First-principles data

vdW-DF-cx predicts that Cs₂TeI₆ [Fm3̄m, No. 225] has an energy of formation of -0.86 eV/atom.
BLYP predicts that Pb₄Ga₄GeS₁₂ [P4̄2₁c, No. 114] has an energy of formation of -0.62 eV/atom.
In experiments on ZrPd (Cm), the formation enthalpy is -122.6 kJ/mol (high-temperature mixing calorimetry at 1400 K). BLYP gives CrB-type ZrPd an energy of formation of -0.71 eV/atom.
In the lab, Os2Si3 (Pbcn) shows a formation enthalpy of -49.5 kcal/mol (298 K). BLYP gives Os2Si3 [Pbcn] an energy of formation of -0.25 eV/atom.
Experiment gives Mn2SiO4 (Pnma) a formation enthalpy of -1730.5 kJ/mol, or -2.5622 eV/atom (298 K). r2SCAN predicts that Mn₂SiO₄ olivine has an energy of formation of -2.42 eV/atom.
In experiments on SrO (Fm-3m), the formation enthalpy is -592 kJ/mol (NaCl type, 298 K). PBE predicts that rock-salt SrO [Fm3̄m, No. 225] has an energy of formation of -2.72 eV/atom.
r2SCANh predicts that Eu9MgB20O41S2 [P63/m] has an energy of formation of -2.88 eV/atom.
Experimentally, PbMoO4 (I41/a) has a formation enthalpy of -1051.9 kJ/mol, or -1.817 eV/atom (wulfenite, 298.15 K). r2SCAN0 gives wulfenite (PbMoO₄) [I4₁/a, No. 88] an energy of formation of -1.89 eV/atom.
When CaB4O7 (P21/c) is measured, the formation enthalpy is -3340.9 kJ/mol (298 K). BLYP predicts that alpha-CaB₄O₇ has an energy of formation of -2.72 eV/atom.
When TiBr4 (Pa-3) is measured, the formation enthalpy is -617.98 kJ/mol (298 K). optB88-vdW gives TiBr₄ [Pa3̄, No. 205] an energy of formation of -1.22 eV/atom.
revTPSS predicts that ZrAu₂ [I4/mmm, No. 139] has an energy of formation of -0.60 eV/atom.
PBE+D3 gives Sm-211 (BaSm₂CuO₅) an energy of formation of -2.69 eV/atom.
Experiment gives KAl3(SO4)2(OH)6 (R-3m) a formation enthalpy of -5169.8 kJ/mol, or -2.0608 eV/atom (alunite, 298 K, synthetic, almost stoichiometric). r2SCAN predicts that KAl3(SO4)2(OH)6 [R-3m] has an energy of formation of -2.00 eV/atom.
B3LYP predicts that Ca₄PrO(BO₃)₃ [Cm, No. 8] has an energy of formation of -3.25 eV/atom.
Measurements on MoI2 (Cmce) find a formation enthalpy of -105 kJ/mol. OFR2 gives MoI₂ [Cmce, No. 64] an energy of formation of -0.43 eV/atom.
optB86b-vdW gives EuIr₂Si₂ [I4/mmm, No. 139] an energy of formation of -0.98 eV/atom.